Simulation summary

We ran DFT-PBEsol on the (010) ordered TaAs0.5P0.5 surface (Imm2, No. 44) (film 5.1 angstroms in thickness) and found that its work function is 4.58 eV. When FeCo2NiB2 (Cm) is calculated with PET-OMat-S (machine-learned potential), the shear modulus (Hill average) is 109.5 GPa, the Young's modulus (Hill average) is 287.4 GPa, the highest zone-centre vibration of the computed cell is 518.1 cm⁻¹ and the energy of mixing from Fe3NiB2 and Co3NiB2 in the Fmm2 structure is -1.127 meV/atom. When the neutral Mn vacancy in Li2MnN2 (P-3m1, No. 164) (45-atom host supercell) is calculated with DFT-r2SCAN, the calculated widest gap near the Fermi level is 0.475 eV and the calculated gap between filled and empty levels is 0.130 eV. We ran DFT-PBE on Co substituting for Ni (10-fold site) in PtNi3Ge2Si2 (Amm2, No. 38) (substituted fraction x = 1/12) and found that its density of states within about 0.4 eV of the Fermi level is 0.264 states/eV per atom. When a neutral Al-on-Sc antisite in MgScAlO4 (R3m, No. 160) (28-atom host supercell) is calculated with HSEsol, the calculated widest gap near the Fermi level is 5.216 eV and the calculated gap between filled and empty levels is 5.216 eV. When the (100) Mg3F2Br4 surface (I4/mmm, No. 139) (film 15.7 angstroms in thickness) is calculated with DFT-PBE, the mean distance to the nearest neighbour is 2.282 Å, the distance between the film's outermost nuclei is 15.77 Å and the shortest distance between two atoms is 1.886 Å. We ran PBEsol+D3(BJ) on a sheet of Sb2SeTe2 (R3m, No. 160) (3L) (remark: doubtful: the gap is so narrow that the bands may be crossed or inverted) and found that its calculated band gap is 0.14 eV. As measured, bulk Sb2SeTe2 (R-3m) has a band gap of 0.34 eV (296 K, optical transmission). We ran DFT-HSE06 on In substituting for Ti (site 1 of 2) in ordered Hf0.25Zr0.25Ti0.5O2 (Pmm2, No. 25) (substituted fraction x = 1/4) and found that its calculated widest gap near the Fermi level is 1.666 eV, its calculated gap between filled and empty levels is 0.858 eV, its net spin moment of the cell is 1 μB and its largest spin moment on one atom is 0.765 μB. When the (100) ordered In0.6Ga0.4P surface (I-4m2, No. 119) (film 6.1 angstroms in thickness) is calculated with PBE+D3, the electron affinity is 4.71 eV. When a neutral As-on-P antisite in ordered In0.75Ga0.25P0.25As0.75 (R3m, No. 160) (relative to the pure elements, supercell of 32 atoms) is calculated with DFT-PBE, the formation energy is -0.15 eV. We ran TPSS on a neutral H interstitial in MgAgSb (I-4m2) (under +1.2% of biaxial strain in the (001) plane, 24-atom cell) and found that its density of states within about 0.4 eV of the Fermi level is 0.177 states/eV per atom. We ran PBEsol+D3 on the (001) rock salt AlN surface (film 8.1 angstroms in thickness) and found that its electron affinity is 1.44 eV. Measurements on AlN (P63mc) find an electron affinity of 1.9 eV.